Computed values

Experiment gives bulk HfO2 (monoclinic, P21/c) a smallest direct gap of 5.61 eV (powder, 300 K, diffuse reflectance). With HSE06@PBE, we obtain for the (100) surface of HfO2 (P42/nmc) (19.7 Å film) a computed smallest direct gap of 5.526 eV.
With HSE06@PBE, we obtain for orthorhombic HfSnO4(100) surface (Cmmm) (slab thickness = 13.4 Å) a computed smallest direct gap of 3.425 eV.
Calculations on a sheet of BiBr3 (P-31m) (1 layer) with HSE03 yield a computed smallest direct gap of 3.725 eV.
With RPBE, we obtain for tetragonal Sr2HfSnO6(100) surface (I4/m) (slab thickness = 11.3 Å) a computed smallest direct gap of 2.956 eV.
With HSE06@PBE, we obtain for monoclinic Mg3ZnO4 (C2/m) a computed smallest direct gap of 5.545 eV.
Calculations on a nanosheet of monoclinic HfSn2S5Se (Cm) (2L) with HSE06@PBE yield a computed smallest direct gap of 1.783 eV.
With HSE06, we obtain for monoclinic Ge2BiSbTe5(010) surface (Cm) (slab thickness = 12.3 Å) (remark: doubtful: the k-mesh, or the interpolation on it, may be too coarse) a computed smallest direct gap of 1.204 eV.
As measured, bulk MgSe (zinc blende, F-43m) has a band gap of 4.05 eV (300 K). With HSE06@PBE, we obtain for the (110) surface of zinc-blende MgSe (F-43m) (6.3 Å film) a computed smallest direct gap of 3.670 eV.
With HSEsol, we obtain for tetragonal CaHfO2Te(100) surface (I4mm) (slab thickness = 3.8 Å) a computed smallest direct gap of 2.420 eV.
With PBE+D3(BJ), we obtain for a nanosheet of monoclinic SnPt2SSe5 (Cm) (2L) a computed smallest direct gap of 0.907 eV.
With PBE0@PBE, we obtain for the (010) surface of GaAl3As3Sb (Cm) (4.1 Å film) a computed smallest direct gap of 3.135 eV.
In the lab, bulk GaAs0.5Sb0.5 (alloy, F-43m) shows a band gap of 0.81 eV. Calculations on CuPt-ordered Ga2AsSb(11-20) surface (slab thickness = 4.2 Å) with LDA yield a computed smallest direct gap of 1.539 eV.